First-principles data

Compound; Symmetry; System; observed; Theory; Remark; Result
Tl2TaNbO6; P4/mmm; +3% uniaxial strain along [110], other dimensions held; -; DFT (LDA); doubtful: the gap is so narrow that the bands may be crossed or inverted; calculated minimum vertical band gap 0.059 eV
CrTi5ZrN7; No. 107; -; -; MACE-MPA-0 (machine-learned potential); -; "elastic stiffness c44 92.82 GPa; Poisson's ratio (Voigt–Reuss–Hill average) 0.271; longitudinal sound velocity vl (polycrystalline) 8.289 km/s; vt (polycrystal) 4.648 km/s; θD from elastic constants 715.5 K"
double perovskite Ca2FeMoO6; -; -3% isotropic strain within the (010) plane; -; DFT-PBEsol; doubtful; "E(ε) − E(0) 20.48 meV per atom; average of the two in-plane principal stresses (tension taken as positive) -10.42 GPa"
Fe3Ga3N4Cl4; No. 44; -; -; DFT-PBEsol; -; average volume per atom 14.4 Å³/atom
TlInSSe; No. 123; +3.6% isotropic strain within the (100) plane; -; DFT-PBE; -; average volume per atom 26.5 Å³/atom
Mo2IrCo; No. 156; +1% isotropic strain within the (0001) plane; -; r2SCAN+rVV10; -; "N(E) within ~0.2 eV of EF 0.826 states/eV per atom; mean Fermi speed 3.896 10⁵ m/s; spin polarization near EF -15.76 %; largest on-site spin moment 1.552 μB"
YScAlN3; No. 4; -; -; DFT-PBE; -; formation enthalpy -1.52 eV per atom
WSe2; -; sheet, +4% biaxial strain in its plane; -; DFT-PBE; -; E_vac − E_VBM 5.16 eV
Cd2SnGeO6; No. 146; +0.8% isotropic strain within the (0001) plane; -; HSE06@PBE; -; calculated minimum vertical band gap 2.588 eV
ordered AlP0.5As0.5; No. 160; biaxially strained by +1% in the (0001) plane, cell otherwise fixed; -; PBE0@PBE; -; calculated energy gap 2.76 eV
SrPbSn2O6; P4/mmm; -; -; DFT-PBE; -; average electron effective mass 0.18 m_e
B3N2P; No. 44; -; -; HSE06@PBE; -; calculated energy gap 1.66 eV
BaIn2; No. 129; -; -; DFT-PBEsol; -; "a 4.961 Å; cell parameter along the c axis 8.089 Å; calculated density 6.121 g/cm³; average distance from each atom to its closest neighbor 3.223 Å"
zinc-blende AlAs; -; P = 2 GPa; AlAs (F-43m) at ambient pressure: band gap = 2.17 eV (298 K); GLLB-SC; -; calculated energy gap 2.45 eV
ordered ZnS0.5Se0.5; No. 115; -; -; PET-OMat-S (machine-learned potential); -; average volume per atom 21.9 Å³/atom
marcasite-type RuP2; -; -; a = 5.117, b = 5.891, c = 2.871 Å (diffraction, on the paper's own axes), density = 6.26 g/cm³ (loellingite, 298 K); DFT-PBEsol; -; "a 5.102 Å; lattice constant b 5.869 Å; cell parameter along the c axis 2.862 Å; calculated density 6.318 g/cm³; average distance from each atom to its closest neighbor 2.270 Å"